DFT results

* KRbLaYTe3S [Pm]: PBEsol (remark: doubtful) mean electron mass 0.50 electron masses
* BiAlSb2S6 [R3m]: HSE06+D3(BJ) volume 22.0 Å³ per atom
* cubic magnesium peroxide, biaxially strained by -1.5% in the (001) plane: optB88-vdW theoretical smallest direct gap 3.924 eV [measured: MgO2 (Pa-3): optical gap 4.41 eV (nanostructure, UV-Vis absorption)]
* NbVBr6 [I4/mmm]: BLYP density of states within about 0.4 eV of the Fermi level 0.743 states/eV per atom, largest spin moment on one atom 2.555 μB
* NaAuS2 [Pmmm]: r2SCAN volume 22.8 Å³ per atom
* Zr2PbGeS6Se2 [Cm]: rVV10 (remark: without LO-TO splitting) top optical phonon 493 cm⁻¹
* Y3PSe2 [P-3m1]: r2SCAN resistivity times mean free path, ρλ (along c) 14.84 10⁻¹⁶ Ω m²
* Hf3CO2 [Immm]: r2SCAN (remark: without LO-TO splitting) top optical phonon 713 cm⁻¹
* GdSnN [P4/nmm], at 1 GPa: r2SCAN lowest optical phonon at the zone centre (negative if imaginary) 31.76 cm⁻¹
* Pb2SnSSe2 [P-3m1], biaxially strained by +1% in the (10-10) plane: optB86b-vdW theoretical band gap 0.00 eV
* Sr2CrNbO6 [C2/m]: CAM-B3LYP (remark: not the ground state) net moment 0.30 μB per atom
* AlB2-type manganese diboride [P6/mmm], [1-100] axis strained uniaxially by +1.5%: PBEsol volume 7.5 Å³ per atom [measured: unstrained MnB2 (P6/mmm): volume 7.93 Å³/atom (diffraction)]
* Cu2ZnGeTe2Se2 [P1]: PET-MAD-S 1.6 (machine-learned potential) energy of formation -0.33 eV per atom
* Na3BiS4 [I-42m], in the unit cell of Ag3BiS4: evGW@r²SCAN theoretical smallest direct gap 3.870 eV
* Ta5Ru [C2/m], [010] axis strained uniaxially by -1.5%: r2SCAN lattice constant a 10.38 Å, lattice constant b 3.195 Å, lattice constant c 6.530 Å, density 16.32 g/cm³, mean distance to the nearest neighbour 2.773 Å, shortest distance from Ta to its first shell of neighbours 2.764 Å
* MgRuSn [Pmmm]: SCAN density of states within about 0.2 eV of the Fermi level 0.425 states/eV per atom, mean Fermi velocity 7.036 10⁵ m/s